At the r2SCAN level, tetragonal ZnRhMg in I4mm shows a lattice parameter along the a axis of 3.138 Å, a lattice constant c of 9.065 Å, a density ρ of 7.164 g/cm3 and an average nearest-neighbour interatomic distance of 2.607 Å.
According to HSE06, chalcopyrite copper aluminum selenide in I-42d has a lattice parameter along the a axis of 5.637 Å, a lattice constant c of 11.05 Å, a density ρ of 4.703 g/cm3, an average nearest-neighbour interatomic distance of 2.413 Å, a minimum distance from Se to its nearest neighbors of 2.402 Å and a distance from Se to its farthest first-shell neighbor of 2.447 Å. Experimentally, it has a = 5.6, c = 10.9 Å (experimental value quoted from Hahn et al.) and a density of 4.7 g/cm³ (chalcopyrite).